Computed values

Formula & Symmetry & Case & Functional & Result & measured \\
\hline
In3S4 & Fd-3m & - & GGA-PBEsol & cell length a 10.99 angstrom & a = 10.724 Å (diffraction) \\
(110)-oriented Fe4 Mn1 Ni5 surface & P4/m & t$_{film}$ = 3.9 Å & GGA-PBEsol & average distance from each atom to its closest neighbor 2.367 angstrom; vertical distance between the film's topmost and bottommost nuclei 3.064 angstrom; separation of the closest pair of atoms 2.328 angstrom & - \\